| crystal | symmetry | case | functional | cell volume per atom [Å³/atom] | expt. |
|---|---|---|---|---|---|
| ferroelectric lithium tantalate | R3c, rhombohedral | +2% uniaxial strain along [1-100] | PET-OMAD-S (machine-learned potential) | 10.6 | unstrained LiTaO3 (R3c): volume = 10.56 Å³/atom (diffraction) |